Simulation summary

Sc4Ir2Ga3 (P-3m1)
functional: GGA-PBE
energy of formation: -0.7 eV per atom

UTa4C5 (P6_3/mmc)
functional: r²SCAN
energy of formation: -0.7 eV per atom

Hf3Ta2Si3C (P6_3/mcm)
functional: r²SCAN
energy of formation: -0.9 eV per atom

K3FeO4 (Pnma)
functional: r²SCAN+U
energy of formation: -1.5 eV per atom

Ti2OTe2 (I4/mmm)
functional: r²SCAN+D4
energy of formation: -1.7 eV per atom

K2WTcO6 (R-3m)
functional: r²SCAN
energy of formation: -2.1 eV per atom

MnFeP2 (Pmc2_1)
functional: r²SCAN
energy of formation: -0.5 eV per atom

KCu4S3 (P4/mmm), non-spin-polarized
functional: r²SCAN
energy of formation: -0.5 eV per atom

NaBeP (P63/mmc)
functional: HSEsol
energy of formation: -0.5 eV per atom

MnPd3H (Pm-3m)
functional: r²SCAN
energy of formation: -0.3 eV per atom

Mn3Ni8Sb5 (Pm-3m)
functional: r²SCAN
energy of formation: 0.0 eV per atom

AlH3TeO6 (P6_3)
functional: r²SCAN+rVV10
energy of formation: -1.6 eV per atom

BaSi (Cmcm)
functional: r²SCAN
energy of formation: -0.5 eV per atom
experiment: formation enthalpy -100 kJ/mol (give or take 0.03, by Knudsen effusion)

NaAgO (I4/mmm)
functional: r²SCAN+rVV10
energy of formation: -0.9 eV per atom

MoO2 (C2/m)
functional: r²SCAN+U
energy of formation: -2.0 eV per atom
experiment: MoO2 (monoclinic, P21/c): formation enthalpy -589 kJ/mol

Rb4OsO4 (C2/m)
functional: r²SCAN
energy of formation: -1.4 eV per atom

LiIrO3 (C2/m)
functional: r²SCAN
energy of formation: -1.2 eV per atom

ordered Rb2.5Na0.5I2 (I4/m)
functional: r²SCAN+rVV10
energy of formation: -1.3 eV per atom

Ra2BiI (Fd-3m)
functional: r²SCAN+rVV10
energy of formation: -1.5 eV per atom

CsYZnTe3 (Cmcm)
functional: r²SCAN+rVV10
energy of formation: -1.3 eV per atom

Na3Ni5O10Br2 (P1)
functional: r²SCAN+U
energy of formation: -1.1 eV per atom

KTlTe (P6_3/mmc)
functional: r²SCAN
energy of formation: -0.7 eV per atom

LaNd2Ta3O12 (P2_1)
functional: r²SCAN+rVV10
energy of formation: -3.5 eV per atom

K2CrCl4 (P-1)
functional: r²SCAN+rVV10
energy of formation: -1.9 eV per atom
experiment: K2CrCl4 (phase not stated): formation enthalpy -303.6 kcal/mol, or -1.881 eV/atom

K2NaBiF6 (Fm-3m)
functional: r²SCAN
energy of formation: -2.8 eV per atom

ErAlF6 (Imma)
functional: GGA-PBE
energy of formation: -3.8 eV per atom

TlHgF3 (Cmcm)
functional: HSE
energy of formation: -1.6 eV per atom

TlGeCl3 (P63mc), no spin
functional: r²SCAN
energy of formation: -1.0 eV per atom

CuAlS2 (P3m1)
functional: HSE
energy of formation: -0.9 eV per atom

B1 CdTe
functional: HSE
energy of formation: -0.4 eV per atom
experiment: CdTe (zincblende, F-43m): formation enthalpy -22.1 kcal/mol, or -0.479 eV/atom

Mg2BeAs2 (P-4m2)
functional: r²SCAN
energy of formation: -0.4 eV per atom

KAg2AsO4 (I-42m)
functional: GGA-PBE
energy of formation: -1.0 eV per atom